Relaxed structures from a DFT study of Ta on Ge's site in GeTe (R3m)

They can include metastable forms and reference structures, such as a clean host or a free molecule. Learned potentials proposed many of the starting structures, and made any amorphous part.

A periodic cell (Ge24TaTe25, charge +1, net moment 2 μB), relaxed in HSE06:
50
Lattice="0 0 -10.8076 10.4285 6.0209 -3.6025 0 -12.0418 -3.6025" pbc="T T T"
Ge 8.178 -4.705 -14.56
Te 8.395 -2.428 -13.063
Te 0.052 -9.524 -13.039
Te 2.157 -6.014 -12.993
Te 6.337 -5.999 -13.044
Te 4.233 -2.406 -12.964
Te 6.29 1.197 -12.994
Te 8.287 4.767 -12.996
Ge 6.458 3.713 -11.066
Ge 0.003 -7.348 -11.038
Ge 4.196 -7.241 -10.879
Ge 2.055 -3.639 -10.944
Ge 6.319 -3.638 -10.862
Ge 4.209 0.019 -10.948
Ge 8.359 0.003 -10.866
Te 2.117 -8.42 -9.445
Te 4.219 -4.83 -9.412
Te 8.364 -4.822 -9.37
Te 2.218 -1.239 -9.434
Te 6.314 -1.171 -9.391
Te 8.412 2.442 -9.437
Te 0.054 -4.73 -9.344
Te 4.065 2.332 -9.287
Te 10.391 5.98 -9.031
Ta 0.076 0.032 -8.13
Ge 4.069 -2.364 -7.444
Ge 0 -9.662 -7.264
Ge 2.084 -6.034 -7.275
Ge 6.214 -6.019 -7.334
Ge 0.025 -2.627 -7.346
Ge 8.323 -2.451 -7.339
Ge 6.27 1.212 -7.275
Ge 2.334 1.334 -7.342
Ge 8.318 4.787 -7.262
Te 2.108 -3.578 -5.86
Te 0.048 -7.195 -5.761
Te 4.194 -7.216 -5.791
Te 4.206 0 -5.845
Te 8.37 0.022 -5.81
Te 6.378 -3.634 -5.737
Te 6.265 3.601 -5.693
Ge 2.135 -8.435 -3.746
Ge 0.021 -4.773 -3.655
Ge 4.195 -4.827 -3.659
Ge 2.075 -1.215 -3.666
Ge 6.259 -1.223 -3.67
Ge 8.337 2.342 -3.735
Ge 4.143 2.375 -3.67
Te 0.018 -2.411 -2.167
Te 2.1 1.195 -2.145

A periodic cell (Ge24TaTe25, net moment 3 μB), relaxed in HSE06:
50
Lattice="0 0 -10.8076 10.4285 6.0209 -3.6025 0 -12.0418 -3.6025" pbc="T T T"
Ge 8.168 -4.732 -14.559
Ge 10.42 -1.322 -14.62
Te 0.042 -9.533 -13.03
Te 2.151 -6.013 -13.002
Te 6.31 -6.016 -13.017
Te 4.253 -2.409 -12.951
Te 8.393 -2.432 -13.04
Te 6.291 1.199 -13.004
Te 8.256 4.75 -12.977
Ge 10.427 3.396 -10.956
Ge 6.424 3.693 -11.044
Ge 4.199 -7.237 -10.883
Ge 6.322 -3.658 -10.865
Ge 2.049 -3.64 -10.935
Ge 4.195 0.013 -10.949
Ge 8.361 -0.009 -10.871
Te 2.109 -8.422 -9.424
Te 4.203 -4.827 -9.408
Te 8.384 -4.82 -9.384
Te 0.042 -4.738 -9.357
Te 2.206 -1.242 -9.427
Te 6.311 -1.175 -9.399
Te 8.387 2.428 -9.412
Te 4.084 2.343 -9.318
Ta 0.055 0.017 -8.116
Ge 4.077 -2.38 -7.417
Ge 0.016 -9.627 -7.276
Ge 2.085 -6.025 -7.273
Ge 6.223 -6.027 -7.345
Ge 8.315 -2.455 -7.334
Ge 6.276 1.21 -7.28
Ge 2.335 1.333 -7.338
Ge 8.372 4.817 -7.331
Te 4.197 -7.217 -5.8
Te 2.103 -3.578 -5.836
Te 6.362 -3.639 -5.753
Te 4.202 -0.007 -5.823
Te 8.364 0.007 -5.807
Te 0.055 -7.176 -5.746
Te 6.282 3.611 -5.722
Te 0.039 0.007 -5.403
Ge 2.123 -8.441 -3.744
Ge 0.006 -4.762 -3.66
Ge 4.185 -4.821 -3.666
Ge 2.112 -1.217 -3.675
Ge 6.266 -1.226 -3.671
Ge 4.159 2.384 -3.696
Ge 8.333 2.356 -3.743
Te 0.031 -2.395 -2.18
Te 2.122 1.21 -2.165

A periodic cell (Ge24TaTe25, net moment 1 μB), relaxed in HSE06 with forces of up to 0.12 eV/Å left:
50
Lattice="0 0 -10.8076 10.4285 6.0209 -3.6025 0 -12.0418 -3.6025" pbc="T T T"
Ge 8.202 -4.721 -14.584
Te 8.401 -2.434 -13.067
Te 0.077 -9.534 -13.04
Te 2.159 -6.006 -12.998
Te 6.333 -6.015 -13.027
Te 4.234 -2.398 -12.966
Te 6.29 1.205 -12.996
Te 8.266 4.756 -12.969
Ge 0.008 -7.364 -11.054
Ge 4.205 0.048 -10.963
Ge 6.406 3.682 -11.016
Ge 4.218 -7.254 -10.895
Ge 2.07 -3.621 -10.935
Ge 6.327 -3.646 -10.87
Ge 8.367 0.007 -10.858
Te 2.117 -8.427 -9.454
Te 4.223 -4.838 -9.414
Te 8.365 -4.835 -9.374
Te 2.224 -1.211 -9.437
Te 6.321 -1.171 -9.395
Te 8.399 2.447 -9.424
Te 0.069 -4.704 -9.335
Te 4.05 2.322 -9.265
Te 10.342 5.956 -8.976
Ta 0.072 0.026 -8.079
Ge 4.067 -2.355 -7.453
Ge 0.027 -2.601 -7.378
Ge 0.009 -9.686 -7.276
Ge 2.083 -6.034 -7.287
Ge 6.231 -6.039 -7.341
Ge 8.342 -2.443 -7.333
Ge 6.27 1.235 -7.292
Ge 2.272 1.296 -7.334
Ge 8.308 4.78 -7.31
Te 2.107 -3.572 -5.862
Te 4.202 0.003 -5.852
Te 0.053 -7.199 -5.761
Te 4.202 -7.221 -5.79
Te 8.364 0.032 -5.812
Te 6.403 -3.633 -5.732
Te 6.246 3.591 -5.643
Ge 2.158 -8.449 -3.758
Ge 0.02 -4.764 -3.665
Ge 4.203 -4.824 -3.652
Ge 2.059 -1.195 -3.675
Ge 6.259 -1.224 -3.684
Ge 4.179 2.397 -3.705
Ge 8.328 2.37 -3.739
Te 0.009 -2.403 -2.17
Te 2.108 1.202 -2.135

A periodic cell (Ge24TaTe25, charge -1, net moment 2 μB), relaxed in HSE06:
50
Lattice="0 0 -10.8076 10.4285 6.0209 -3.6025 0 -12.0418 -3.6025" pbc="T T T"
Ge 8.194 -4.739 -14.583
Ge 10.425 -1.327 -14.627
Te 0.067 -9.544 -13.026
Te 2.157 -6.012 -13.005
Te 6.311 -6.028 -13
Te 4.258 -2.399 -12.955
Te 8.396 -2.431 -13.042
Te 6.288 1.206 -13.001
Te 8.234 4.737 -12.937
Ge 4.188 0.035 -10.971
Ge 6.374 3.664 -11.001
Ge 4.22 -7.243 -10.907
Ge 6.33 -3.666 -10.872
Ge 2.062 -3.621 -10.932
Ge 8.366 -0.005 -10.865
Te 2.108 -8.431 -9.436
Te 4.208 -4.834 -9.411
Te 8.379 -4.834 -9.386
Te 0.054 -4.72 -9.355
Te 2.21 -1.214 -9.423
Te 6.315 -1.171 -9.402
Te 8.377 2.435 -9.396
Te 4.053 2.325 -9.29
Te 10.416 5.998 -8.956
Ta 0.052 0.016 -8.063
Ge 6.241 -6.05 -7.35
Ge 0.006 -2.599 -7.378
Ge 4.076 -2.374 -7.424
Ge 8.358 4.809 -7.378
Ge 0.025 -9.65 -7.284
Ge 2.09 -6.022 -7.288
Ge 8.338 -2.451 -7.33
Ge 6.281 1.23 -7.304
Ge 2.279 1.3 -7.331
Te 4.201 -7.223 -5.797
Te 2.106 -3.576 -5.839
Te 6.382 -3.638 -5.751
Te 4.195 -0.003 -5.835
Te 8.36 0.015 -5.81
Te 0.066 -7.176 -5.749
Te 6.261 3.599 -5.67
Ge 2.138 -8.458 -3.767
Ge 0.004 -4.751 -3.667
Ge 4.192 -4.819 -3.661
Ge 2.097 -1.199 -3.683
Ge 6.272 -1.224 -3.686
Ge 4.201 2.409 -3.729
Ge 8.323 2.383 -3.749
Te 0.016 -2.392 -2.182
Te 2.131 1.215 -2.153

A periodic cell (Ge24TaTe25, charge -3), relaxed in HSE06:
50
Lattice="0 0 -10.8076 10.4285 6.0209 -3.6025 0 -12.0418 -3.6025" pbc="T T T"
Te 10.225 -3.943 -16.756
Ge 4.221 -4.994 -14.462
Ge 8.392 -4.774 -14.508
Ge 10.371 -1.199 -14.496
Te 2.053 -6.16 -12.98
Te 4.236 -2.435 -13.004
Te 8.335 -2.408 -12.966
Te 10.42 1.152 -12.955
Te 6.207 -6.066 -12.907
Te 6.125 1.171 -12.847
Te 8.258 4.755 -12.579
Ge 4.162 0.043 -11.07
Ge 4.159 -7.281 -10.9
Ge 6.149 -3.617 -10.868
Ge 8.226 0.113 -10.861
Ge 2.114 -3.736 -10.756
Ge 6.121 3.519 -10.763
Te 1.705 -1.233 -9.551
Te 2.072 -8.469 -9.416
Te 8.493 -4.372 -9.359
Te 6.133 -1.181 -9.377
Te 4.253 -4.865 -9.284
Te 4.089 2.351 -9.297
Te 8.29 2.366 -9.308
Te 10.402 5.991 -9.331
Ge 0.06 -9.538 -7.416
Ge 6.998 -6.124 -7.434
Ge 2.074 -6.054 -7.281
Ge 4.165 -2.484 -7.29
Ge 0.073 -2.412 -7.308
Ge 1.957 1.12 -7.339
Ge 10.386 1.094 -7.271
Ge 6.216 1.207 -7.298
Ge 8.265 -2.341 -7.155
Ge 8.542 4.919 -6.307
Te 0.019 -7.175 -5.799
Te 2.093 -3.636 -5.763
Te 4.142 -0.01 -5.815
Te 6.223 -3.611 -5.75
Te 8.356 0.076 -5.685
Te 4.085 -7.34 -5.64
Te 5.998 3.456 -5.518
Ta 9.807 5.65 -4.07
Ge 2.128 -8.479 -3.864
Ge 2.213 -1.22 -3.813
Ge 8.633 3.085 -3.833
Ge 6.231 -1.216 -3.681
Ge 4.166 2.392 -3.69
Te 0.471 -2.519 -2.156
Te 1.644 0.937 -1.971

A periodic cell (Ge24TaTe25, charge -2, net moment 1 μB), relaxed in HSE06:
50
Lattice="0 0 -10.8076 10.4285 6.0209 -3.6025 0 -12.0418 -3.6025" pbc="T T T"
Ge 8.229 -4.748 -14.62
Ge 10.426 -1.286 -14.609
Te 0.049 -9.548 -13.01
Te 2.166 -6.013 -13.007
Te 6.321 -6.025 -12.996
Te 8.418 -2.422 -13.035
Te 6.273 1.209 -12.993
Te 4.286 -2.41 -12.933
Te 8.224 4.732 -12.937
Ge 4.165 0.027 -10.964
Ge 6.361 3.656 -10.99
Ge 4.229 -7.239 -10.947
Ge 6.325 -3.67 -10.895
Ge 2.08 -3.622 -10.932
Ge 8.368 -0.007 -10.88
Te 2.1 -8.421 -9.441
Te 4.21 -4.836 -9.421
Te 8.379 -4.837 -9.389
Te 2.197 -1.228 -9.407
Te 6.318 -1.162 -9.404
Te 8.384 2.442 -9.392
Te 0.059 -4.714 -9.342
Te 4.035 2.314 -9.256
Ta 0.052 0.015 -8.047
Ge 0.015 -2.564 -7.414
Ge 4.113 -2.393 -7.405
Ge 8.358 4.808 -7.367
Ge 0.018 -9.677 -7.329
Ge 6.244 -6.075 -7.345
Ge 2.075 -6.016 -7.274
Ge 8.346 -2.436 -7.33
Ge 6.289 1.237 -7.346
Ge 2.241 1.279 -7.314
Ge 10.427 1.268 -7.292
Te 4.195 -7.237 -5.79
Te 2.125 -3.563 -5.83
Te 4.2 -0.015 -5.84
Te 8.36 0.018 -5.819
Te 0.07 -7.146 -5.726
Te 6.39 -3.637 -5.738
Te 6.265 3.601 -5.663
Te 0.006 -0.013 -5.303
Ge 2.119 -8.474 -3.76
Ge 4.191 -4.816 -3.676
Ge 2.071 -1.19 -3.728
Ge 6.27 -1.239 -3.673
Ge 4.186 2.401 -3.738
Ge 8.303 2.398 -3.743
Te 0.015 -2.39 -2.184
Te 2.136 1.218 -2.155

A periodic cell (Ge24TaTe25, charge -1), relaxed in HSE06:
50
Lattice="0 0 -10.8076 10.4285 6.0209 -3.6025 0 -12.0418 -3.6025" pbc="T T T"
Ge 8.231 -4.716 -14.621
Te 8.419 -2.422 -13.066
Te 0.064 -9.539 -13.014
Te 2.17 -6.011 -12.997
Te 6.349 -6.001 -13.025
Te 6.275 1.208 -12.983
Te 8.25 4.746 -12.957
Te 4.267 -2.407 -12.945
Ge 0.014 -7.33 -11.042
Ge 4.179 0.046 -10.956
Ge 6.384 3.67 -10.994
Ge 4.215 -7.251 -10.93
Ge 10.418 -3.695 -10.914
Ge 2.091 -3.614 -10.939
Ge 6.318 -3.645 -10.893
Ge 8.372 0.004 -10.866
Te 2.108 -8.419 -9.459
Te 4.226 -4.835 -9.427
Te 8.357 -4.84 -9.382
Te 2.212 -1.221 -9.411
Te 6.322 -1.159 -9.393
Te 8.417 2.454 -9.42
Te 0.074 -4.698 -9.327
Te 4.041 2.318 -9.242
Te 10.376 5.973 -8.933
Ta 0.058 0.019 -8.072
Ge 0.042 -2.579 -7.417
Ge 4.097 -2.368 -7.439
Ge 6.239 -6.079 -7.331
Ge 2.074 -6.026 -7.278
Ge 8.361 -2.433 -7.335
Ge 6.272 1.231 -7.329
Ge 2.23 1.273 -7.308
Ge 8.313 4.785 -7.32
Te 2.125 -3.562 -5.86
Te 4.205 -0.008 -5.859
Te 4.195 -7.235 -5.779
Te 8.368 0.031 -5.824
Te 0.063 -7.165 -5.741
Te 6.414 -3.633 -5.72
Te 6.251 3.593 -5.642
Ge 2.143 -8.473 -3.755
Ge 0.016 -4.769 -3.687
Ge 4.202 -4.815 -3.662
Ge 2.024 -1.196 -3.715
Ge 6.261 -1.235 -3.676
Ge 4.172 2.393 -3.706
Ge 8.299 2.394 -3.731
Te 0.001 -2.407 -2.179
Te 2.109 1.202 -2.135

A periodic cell (Ge24TaTe25, charge +3), relaxed in DD-RSH-CAM with forces of up to 0.20 eV/Å left:
50
Lattice="0 0 -10.8076 10.4285 6.0209 -3.6025 0 -12.0418 -3.6025" pbc="T T T"
Ge 8.153 -4.692 -14.554
Te 0.041 -9.548 -13.023
Te 2.145 -6.018 -12.986
Te 6.333 -6.005 -13.029
Te 8.382 -2.421 -13.041
Te 6.296 1.195 -12.977
Te 8.335 4.795 -13.039
Te 4.225 -2.416 -12.936
Ge 6.474 3.721 -11.081
Ge -0.001 -7.352 -11.004
Ge 2.017 -3.637 -10.967
Ge 4.235 0.015 -10.968
Ge 4.181 -7.23 -10.893
Ge 6.322 -3.641 -10.856
Ge 8.347 0.011 -10.873
Ge 10.42 -3.584 -10.836
Te 2.127 -8.405 -9.406
Te 4.206 -4.815 -9.406
Te 8.373 -4.824 -9.352
Te 0.039 -4.749 -9.351
Te 2.192 -1.234 -9.418
Te 6.305 -1.179 -9.384
Te 8.407 2.442 -9.423
Te 4.116 2.361 -9.332
Ta 0.051 0.016 -8.14
Ge 6.168 -5.973 -7.368
Ge 8.303 -2.483 -7.366
Ge 4.073 -2.372 -7.407
Ge 2.399 1.371 -7.364
Ge 2.088 -6.05 -7.272
Ge 0.024 -2.657 -7.345
Ge 6.272 1.19 -7.289
Ge 8.322 4.788 -7.253
Te 4.196 -7.21 -5.774
Te 2.106 -3.591 -5.839
Te 4.225 -0.002 -5.806
Te 8.377 0 -5.803
Te 6.29 3.617 -5.765
Te 0.033 -7.195 -5.733
Te 6.35 -3.635 -5.747
Te 0.017 -0.005 -5.529
Ge 2.145 -8.409 -3.764
Ge 8.351 2.282 -3.767
Ge 4.194 -4.842 -3.668
Ge 6.245 -1.21 -3.669
Ge 4.101 2.35 -3.659
Ge 0.021 -4.77 -3.65
Ge 2.12 -1.251 -3.632
Te 0.023 -2.401 -2.146
Te 2.087 1.187 -2.143

A periodic cell (Ge24TaTe25, charge +2, net moment 1 μB), relaxed in DD-RSH-CAM:
50
Lattice="0 0 -10.8076 10.4285 6.0209 -3.6025 0 -12.0418 -3.6025" pbc="T T T"
Ge 8.164 -4.711 -14.552
Ge 10.419 -1.342 -14.632
Te 0.061 -9.549 -13.036
Te 2.146 -6.016 -12.987
Te 6.329 -6.016 -13.025
Te 4.233 -2.411 -12.951
Te 8.383 -2.424 -13.038
Te 6.298 1.203 -12.988
Te 8.322 4.788 -13.023
Ge 6.46 3.713 -11.086
Ge 2.035 -3.634 -10.958
Ge 4.224 0.024 -10.984
Ge 4.183 -7.244 -10.892
Ge 6.324 -3.643 -10.86
Ge 8.349 0.008 -10.877
Te 2.115 -8.409 -9.411
Te 4.208 -4.827 -9.402
Te 2.201 -1.217 -9.433
Te 6.307 -1.178 -9.385
Te 8.396 2.444 -9.419
Te 8.367 -4.829 -9.347
Te 0.049 -4.743 -9.342
Te 4.084 2.343 -9.304
Te 10.427 6.005 -9.048
Ta 0.064 0.023 -8.106
Ge 6.199 -5.984 -7.378
Ge 8.315 -2.469 -7.355
Ge 4.058 -2.371 -7.433
Ge 2.361 1.348 -7.35
Ge 2.097 -6.035 -7.291
Ge 0.014 -2.637 -7.342
Ge 6.26 1.2 -7.288
Ge 8.309 4.78 -7.272
Ge 0.004 -9.623 -7.238
Te 4.204 -7.213 -5.784
Te 2.106 -3.59 -5.835
Te 4.215 -0.009 -5.811
Te 8.367 0.011 -5.8
Te 0.042 -7.192 -5.747
Te 6.362 -3.63 -5.738
Te 6.266 3.602 -5.705
Ge 2.147 -8.422 -3.779
Ge 8.359 2.314 -3.777
Ge 0.021 -4.769 -3.655
Ge 4.194 -4.84 -3.671
Ge 6.264 -1.211 -3.688
Ge 4.147 2.377 -3.689
Ge 2.109 -1.231 -3.636
Te 0.015 -2.406 -2.142
Te 2.1 1.196 -2.144

A periodic cell (Ge24TaTe25, charge +1), relaxed in DD-RSH-CAM with forces of up to 0.13 eV/Å left:
50
Lattice="0 0 -10.8076 10.4285 6.0209 -3.6025 0 -12.0418 -3.6025" pbc="T T T"
Ge 10.422 -1.351 -14.653
Ge 8.181 -4.722 -14.565
Te 0.097 -9.561 -13.044
Te 2.15 -6.012 -12.989
Te 6.328 -6.029 -13.007
Te 4.233 -2.4 -12.957
Te 8.386 -2.425 -13.039
Te 6.297 1.21 -12.987
Te 8.302 4.777 -12.982
Ge 6.419 3.69 -11.054
Ge 4.218 0.046 -10.997
Ge 4.202 -7.255 -10.907
Ge 2.049 -3.621 -10.95
Ge 6.323 -3.647 -10.875
Ge 8.356 0.018 -10.873
Te 2.123 -8.417 -9.42
Te 4.213 -4.83 -9.406
Te 8.362 -4.84 -9.352
Te 2.21 -1.181 -9.441
Te 6.311 -1.177 -9.387
Te 8.385 2.451 -9.404
Te 0.062 -4.733 -9.338
Te 4.068 2.332 -9.289
Te 10.384 5.98 -8.991
Ta 0.066 0.024 -8.052
Ge 4.048 -2.361 -7.454
Ge 6.212 -6.006 -7.38
Ge 0.015 -2.617 -7.356
Ge 2.097 -6.034 -7.309
Ge 8.334 -2.463 -7.346
Ge 6.26 1.223 -7.304
Ge 2.317 1.322 -7.35
Ge 8.289 4.769 -7.306
Ge 0.007 -9.647 -7.244
Te 0.053 -7.2 -5.753
Te 4.21 -7.217 -5.783
Te 2.106 -3.59 -5.835
Te 4.213 0.002 -5.818
Te 8.365 0.019 -5.804
Te 6.377 -3.625 -5.734
Te 6.252 3.594 -5.649
Ge 2.164 -8.439 -3.793
Ge 8.347 2.337 -3.779
Ge 0.016 -4.767 -3.67
Ge 4.207 -4.839 -3.667
Ge 6.266 -1.213 -3.705
Ge 4.179 2.397 -3.714
Ge 2.091 -1.217 -3.644
Te 0.003 -2.404 -2.148
Te 2.108 1.201 -2.132

A periodic cell (Ge24TaTe25, net moment 3 μB), relaxed in DD-RSH-CAM:
50
Lattice="0 0 -10.8076 10.4285 6.0209 -3.6025 0 -12.0418 -3.6025" pbc="T T T"
Ge 8.165 -4.731 -14.565
Ge 10.42 -1.319 -14.628
Te 0.044 -9.542 -13.039
Te 2.151 -6.017 -12.989
Te 6.309 -6.019 -12.992
Te 8.394 -2.428 -13.017
Te 6.293 1.204 -12.986
Te 8.267 4.756 -12.985
Te 4.255 -2.409 -12.935
Ge 6.413 3.686 -11.051
Ge 2.046 -3.64 -10.957
Ge 4.2 0.015 -10.977
Ge 10.426 3.393 -10.961
Ge 4.192 -7.237 -10.901
Ge 6.323 -3.663 -10.874
Ge 8.356 -0.004 -10.886
Te 2.109 -8.416 -9.396
Te 0.042 -4.751 -9.352
Te 4.199 -4.823 -9.395
Te 8.386 -4.823 -9.364
Te 2.2 -1.235 -9.435
Te 6.308 -1.173 -9.386
Te 8.384 2.429 -9.387
Te 4.104 2.354 -9.319
Ta 0.054 0.017 -8.113
Ge 6.219 -6.024 -7.369
Ge 8.314 -2.456 -7.356
Ge 4.079 -2.383 -7.425
Ge 0.014 -9.618 -7.285
Ge 2.089 -6.026 -7.287
Ge 6.271 1.204 -7.297
Ge 2.336 1.333 -7.346
Ge 8.363 4.811 -7.339
Te 4.202 -7.218 -5.782
Te 2.108 -3.579 -5.813
Te 4.207 -0.01 -5.795
Te 8.366 0.002 -5.792
Te 0.055 -7.174 -5.73
Te 6.35 -3.632 -5.748
Te 6.282 3.612 -5.705
Te 0.039 0.007 -5.393
Ge 2.127 -8.437 -3.772
Ge 8.334 2.351 -3.767
Ge 0.002 -4.759 -3.669
Ge 4.187 -4.827 -3.681
Ge 2.119 -1.224 -3.684
Ge 6.268 -1.222 -3.685
Ge 4.157 2.383 -3.711
Te 0.029 -2.392 -2.159
Te 2.122 1.209 -2.151

A periodic cell (Ge24TaTe25, net moment 1 μB), relaxed in DD-RSH-CAM with forces of up to 0.11 eV/Å left:
50
Lattice="0 0 -10.8076 10.4285 6.0209 -3.6025 0 -12.0418 -3.6025" pbc="T T T"
Ge 8.197 -4.724 -14.588
Te 0.08 -9.541 -13.042
Te 2.16 -6.011 -12.984
Te 6.331 -6.018 -13.001
Te 8.402 -2.43 -13.039
Te 6.293 1.21 -12.98
Te 8.272 4.76 -12.976
Te 4.238 -2.396 -12.949
Ge 0.001 -7.355 -11.057
Ge 2.065 -3.618 -10.958
Ge 4.204 0.047 -10.992
Ge 6.394 3.675 -11.029
Ge 4.212 -7.253 -10.919
Ge 6.326 -3.648 -10.881
Ge 8.36 0.01 -10.873
Te 2.118 -8.418 -9.427
Te 4.22 -4.837 -9.401
Te 8.365 -4.834 -9.358
Te 2.219 -1.205 -9.439
Te 6.317 -1.168 -9.382
Te 8.396 2.447 -9.398
Te 0.07 -4.723 -9.332
Te 4.064 2.331 -9.261
Te 10.354 5.963 -8.965
Ta 0.07 0.025 -8.071
Ge 4.072 -2.366 -7.456
Ge 6.229 -6.036 -7.369
Ge 0.022 -2.603 -7.382
Ge 8.341 -2.449 -7.356
Ge 0.008 -9.673 -7.286
Ge 2.088 -6.03 -7.3
Ge 6.267 1.229 -7.316
Ge 2.276 1.298 -7.328
Ge 8.3 4.775 -7.318
Te 4.208 -7.221 -5.775
Te 2.111 -3.573 -5.834
Te 4.21 -0.001 -5.825
Te 8.363 0.029 -5.799
Te 0.057 -7.197 -5.744
Te 6.387 -3.623 -5.729
Te 6.25 3.593 -5.635
Ge 2.158 -8.45 -3.787
Ge 8.329 2.367 -3.767
Ge 0.018 -4.764 -3.676
Ge 4.203 -4.832 -3.668
Ge 2.069 -1.202 -3.685
Ge 6.264 -1.222 -3.697
Ge 4.175 2.395 -3.72
Te 0.009 -2.404 -2.154
Te 2.11 1.202 -2.122

A periodic cell (Ge24TaTe25, charge -1, net moment 2 μB), relaxed in DD-RSH-CAM:
50
Lattice="0 0 -10.8076 10.4285 6.0209 -3.6025 0 -12.0418 -3.6025" pbc="T T T"
Ge 8.189 -4.735 -14.586
Ge 10.423 -1.325 -14.636
Te 0.069 -9.552 -13.035
Te 2.156 -6.016 -12.99
Te 6.312 -6.029 -12.977
Te 8.396 -2.426 -13.016
Te 6.289 1.21 -12.984
Te 4.261 -2.399 -12.938
Te 8.243 4.743 -12.948
Ge 2.059 -3.623 -10.954
Ge 4.192 0.034 -10.998
Ge 6.366 3.659 -11.015
Ge 4.212 -7.241 -10.926
Ge 6.331 -3.67 -10.882
Ge 8.36 -0.001 -10.882
Te 2.111 -8.423 -9.407
Te 4.204 -4.83 -9.396
Te 8.381 -4.835 -9.364
Te 2.204 -1.209 -9.432
Te 6.311 -1.17 -9.388
Te 8.377 2.437 -9.373
Te 0.053 -4.737 -9.349
Te 4.069 2.334 -9.291
Te 10.424 6.003 -8.951
Ta 0.048 0.013 -8.063
Ge 6.235 -6.044 -7.376
Ge 0.007 -2.605 -7.381
Ge 8.335 -2.453 -7.351
Ge 4.077 -2.377 -7.433
Ge 8.347 4.803 -7.379
Ge 0.022 -9.636 -7.291
Ge 2.096 -6.022 -7.303
Ge 6.279 1.223 -7.324
Ge 2.282 1.301 -7.334
Te 4.206 -7.224 -5.78
Te 2.111 -3.579 -5.812
Te 4.203 -0.005 -5.806
Te 8.362 0.011 -5.793
Te 0.066 -7.174 -5.732
Te 6.367 -3.63 -5.745
Te 6.264 3.601 -5.658
Ge 2.14 -8.454 -3.793
Ge 8.325 2.375 -3.774
Ge 4.192 -4.826 -3.677
Ge 0 -4.748 -3.676
Ge 2.107 -1.208 -3.69
Ge 6.275 -1.219 -3.701
Ge 4.197 2.406 -3.743
Te 0.016 -2.389 -2.159
Te 2.13 1.214 -2.139

A periodic cell (Ge24TaTe25, charge -3), relaxed in DD-RSH-CAM:
50
Lattice="0 0 -10.8076 10.4285 6.0209 -3.6025 0 -12.0418 -3.6025" pbc="T T T"
Te 10.236 -3.937 -16.744
Ge 4.219 -4.994 -14.469
Ge 8.392 -4.774 -14.52
Ge 10.366 -1.206 -14.513
Te 2.047 -6.161 -12.96
Te 4.229 -2.432 -12.991
Te 6.213 -6.066 -12.891
Te 8.331 -2.408 -12.948
Te 10.408 1.148 -12.943
Te 6.142 1.185 -12.847
Te 8.254 4.752 -12.563
Ge 4.162 0.044 -11.082
Ge 4.163 -7.277 -10.922
Ge 6.149 -3.617 -10.889
Ge 8.225 0.111 -10.869
Ge 2.119 -3.745 -10.759
Ge 6.118 3.518 -10.767
Te 1.716 -1.227 -9.54
Te 2.073 -8.469 -9.405
Te 6.128 -1.186 -9.356
Te 4.26 -4.867 -9.268
Te 8.488 -4.37 -9.346
Te 4.086 2.349 -9.275
Te 8.294 2.371 -9.292
Te 10.394 5.987 -9.307
Ge 0.062 -9.539 -7.44
Ge 6.985 -6.127 -7.444
Ge 2.074 -6.053 -7.302
Ge 4.156 -2.485 -7.307
Ge 0.074 -2.412 -7.319
Ge 1.952 1.117 -7.347
Ge 10.385 1.094 -7.292
Ge 6.221 1.208 -7.32
Ge 8.26 -2.332 -7.158
Ge 8.54 4.918 -6.325
Te 0.018 -7.182 -5.787
Te 4.143 -0.008 -5.804
Te 2.091 -3.639 -5.745
Te 6.213 -3.62 -5.737
Te 8.358 0.083 -5.669
Te 4.105 -7.332 -5.64
Te 6.014 3.465 -5.52
Ta 9.817 5.655 -4.056
Ge 2.128 -8.479 -3.875
Ge 2.213 -1.217 -3.837
Ge 8.624 3.075 -3.843
Ge 6.233 -1.216 -3.702
Ge 4.152 2.385 -3.714
Te 0.47 -2.525 -2.142
Te 1.655 0.943 -1.96

A periodic cell (Ge24TaTe25, charge -2, net moment 1 μB), relaxed in DD-RSH-CAM:
50
Lattice="0 0 -10.8076 10.4285 6.0209 -3.6025 0 -12.0418 -3.6025" pbc="T T T"
Ge 8.216 -4.745 -14.62
Ge 10.423 -1.288 -14.623
Te 0.051 -9.557 -13.022
Te 2.164 -6.017 -12.993
Te 6.32 -6.026 -12.968
Te 8.414 -2.418 -13.011
Te 6.274 1.213 -12.976
Te 4.281 -2.411 -12.918
Te 8.235 4.738 -12.948
Ge 4.223 -7.236 -10.966
Ge 2.081 -3.624 -10.957
Ge 4.171 0.028 -10.991
Ge 6.352 3.651 -11.005
Ge 6.326 -3.675 -10.902
Ge 8.36 -0.003 -10.902
Te 2.103 -8.413 -9.409
Te 4.208 -4.831 -9.399
Te 8.381 -4.835 -9.364
Te 2.191 -1.222 -9.419
Te 6.314 -1.161 -9.39
Te 8.383 2.441 -9.365
Te 0.061 -4.734 -9.341
Te 4.057 2.327 -9.258
Ta 0.053 0.015 -8.046
Ge 6.239 -6.067 -7.37
Ge 0.012 -2.576 -7.415
Ge 4.109 -2.394 -7.419
Ge 8.345 -2.433 -7.355
Ge 6.289 1.23 -7.364
Ge 8.343 4.8 -7.364
Ge 0.019 -9.656 -7.332
Ge 2.082 -6.018 -7.294
Ge 2.251 1.284 -7.316
Ge 10.423 1.271 -7.299
Te 4.2 -7.239 -5.772
Te 2.126 -3.569 -5.805
Te 4.208 -0.017 -5.808
Te 8.363 0.014 -5.797
Te 0.067 -7.15 -5.712
Te 6.373 -3.625 -5.738
Te 6.267 3.603 -5.649
Te 0.006 -0.013 -5.304
Ge 2.124 -8.469 -3.787
Ge 4.183 2.399 -3.753
Ge 8.308 2.39 -3.767
Ge 4.191 -4.824 -3.697
Ge 2.09 -1.199 -3.73
Ge 6.271 -1.232 -3.693
Te 0.017 -2.389 -2.16
Te 2.134 1.217 -2.14
